Ga₂UO₆ [#162] by DFT-r2SCAN => crystal density 7.83 g cm⁻³, energy above the convex hull of competing phases 35 meV per atom, cohesive energy of the solid 5.69 eV/atom
RbICl2 [Pnma] by r2SCAN+rVV10 => averaged effective mass of the heavier carrier type (electron or hole) 3.82 mₑ, mean effective mass ratio max(m_e*, m_h*)/min(m_e*, m_h*) 1.45
Na2ThP2 [P-3m1], temperature: 600, doping: 21 by scattering in proportion to the density of states in r2SCAN with spin-orbit coupling => Seebeck coefficient α with DOS-proportional scattering at an n-type doping level of 10²¹ cm⁻³ and 600 K -98 μV/K, p-type Seebeck coefficient S (p = 10²¹ cm⁻³, T = 600 K, τ⁻¹ ∝ DOS) 170 μV/K
ordered Ba₀.₅Sr₀.₅ThN₂ [#187] by r2SCAN+rVV10 (remark: without LO-TO splitting) => ω_max(Γ) 506 cm⁻¹
ordered Cs₀.₅Li₀.₅CdBi [#164], temperature: 300 by DFT-r2SCAN => intrinsic Seebeck coefficient S at 300 K (consensus of both scattering models) -48 μV/K
ThAl₂ [#141] by DFT-r2SCAN => mean atomic volume 23.6 Å³/atom; vs lab value: ThAl2 (P6/mmm): volume = 23.13 Å³/atom (diffraction)
Rb₄CaSb₂ [#166] by DFT-HSE06 => computed band gap 0.55 eV
HfNbB₃ [#63] by r2SCAN+rVV10 => crystal density 9.67 g cm⁻³, energy above the convex hull of competing phases 13 meV per atom, cohesive energy of the solid 7.46 eV/atom, N(E_F) 0.14 per eV per atom